First-principles data

With DFT-r2SCAN, we obtain for BaSnS₂ (barium tin sulfide) (P2₁/c, monoclinic) a density ρ of 4.48 g/cm³, an E_hull (compound itself excluded from the hull) of -19 meV/atom and a cohesive energy Ec of 4.31 eV atom⁻¹. Experiment gives it a density of 4.65 g/cm³ (monoclinic, calculated from X-ray cell). With r²SCAN+D4, we obtain for tetradymite-type Sb₂Te₂Se a formation energy per atom of -0.19 eV atom⁻¹. With DFT-HSE06, we obtain for NaCoAlH5 (P4/nmm) a calculated smallest direct band-gap energy Eg,dir of 1.44 eV. Calculations on (SeOCl₂)(PO₂Cl₃) (P1, triclinic) with r²SCAN+rVV10 yield a density ρ of 2.49 g/cm³, an E_hull (compound itself excluded from the hull) of 164 meV/atom and a cohesive energy Ec of 3.02 eV atom⁻¹. Calculations on V₂MoCl₇ (vanadium molybdenum chloride) (Cc, monoclinic) with r²SCAN+U+rVV10 yield a density ρ of 3.35 g/cm³ and an E_hull (compound itself excluded from the hull) of 61 meV/atom. Calculations on Ta₄WSi₃ (tantalum tungsten silicide) (I4/mcm, tetragonal) (ion: Cu, by: interstitial, directions: 1) with a learned potential (on structures that it relaxed and DFT didn't) yield a Cu interstitial migration barrier (MLIP) of 0.56 eV. With DFT-HSE06, we obtain for Cs2NaCeF6 (Fm-3m) a V/N of 20.2 A^3/atom. With DFT-PBE, we obtain for Li₂Cu₂HfS₄ (lithium copper hafnium sulfide) (I-42m, tetragonal) a density ρ of 4.02 g/cm³, an E_hull (compound itself excluded from the hull) of 48 meV/atom and a cohesive energy Ec of 4.20 eV atom⁻¹. Calculations on Sr₂CaBr₆ (strontium calcium bromide) (R-3, rhombohedral) with DFT-HSE06 yield a calculated E_gap of 5.59 eV. Calculations on CaMg₂GaN₃ (calcium magnesium gallium nitride) (P6₃/mmc, hexagonal) with DFT-r2SCAN yield a V/N of 12.6 A^3/atom. Calculations on Li₆UO₆ (lithium uranium oxide) (R-3m, rhombohedral) with DFT-r2SCAN yield a V/N of 11.4 A^3/atom. In the lab, Li6UO6 (R-3m) shows a volume of 11.35 Å³/atom (diffraction). Calculations on Co2CrF6 (P42/mnm) with PBE+U yield a calculated smallest direct band-gap energy Eg,dir of 1.38 eV. With r²SCAN+rVV10, we obtain for TlBaBiSnTe₅ (Cmc2₁, orthorhombic) a cohesive energy Ec of 3.25 eV atom⁻¹ and a DOS at the Fermi level of 0.018 per eV per atom. Calculations on FeNiB₂ (iron nickel boride) (Pmc2₁, orthorhombic) with DFT-r2SCAN yield a rigidity modulus of 130 GPa and an E of 329 GPa. With DFT-r2SCAN, we obtain for Rb₂S (rubidium sulfide) (Pnma, orthorhombic) a calculated smallest direct band-gap energy Eg,dir of 2.58 eV. With r²SCAN+rVV10, we obtain for CuTe2I (P21/c) a V/N of 31.4 A^3/atom. Experiment gives CuTe2I (P21/c) a volume of 30.99 Å³/atom (diffraction). Calculations on ZrCrB8 (Pmmm) with DFT-r2SCAN yield a formation energy per atom of -0.03 eV atom⁻¹. With r²SCAN+U+rVV10, we obtain for VCl₄ (vanadium chloride) (P2/c, monoclinic) (remark: the magnetic order is undecided) a maximum local magnetic moment of 0.96 μB, a magnetization of 0.10 T and an energy of the lowest non-ferromagnetic order relative to the ferromagnetic state of 0.0 meV per magnetic atom. With DFT-PBE, we obtain for Cs₂HfTe₃ (cesium hafnium telluride) (C2/c, monoclinic) a calculated E_gap of 1.08 eV. With DFT-r2SCAN, we obtain for RbBa2(N3)5 (P2/c) a formation energy per atom of -0.23 eV atom⁻¹. With r²SCAN+U, we obtain for KTiTaO₅ (potassium titanium tantalum oxide) (P2₁/m, monoclinic) a V/N of 15.2 A^3/atom. With r²SCAN+rVV10, we obtain for NaLiBe₂N₂ (sodium lithium beryllium nitride) (I4/mcm, tetragonal) a calculated E_gap of 2.77 eV. Calculations on Zn₃PCl₃ (Pm, monoclinic) with r²SCAN+rVV10 yield a V/N of 23.5 A^3/atom. With DFT-PBE, we obtain for irarsite (IrAsS) (P2₁3, cubic) a density ρ of 9.96 g/cm³, an E_hull (compound itself excluded from the hull) of -134 meV/atom and a cohesive energy Ec of 5.03 eV atom⁻¹. In the lab, IrAsS (pyrite-type derivative) shows a density of 10.23 g/cm³ (298 K, X-ray density).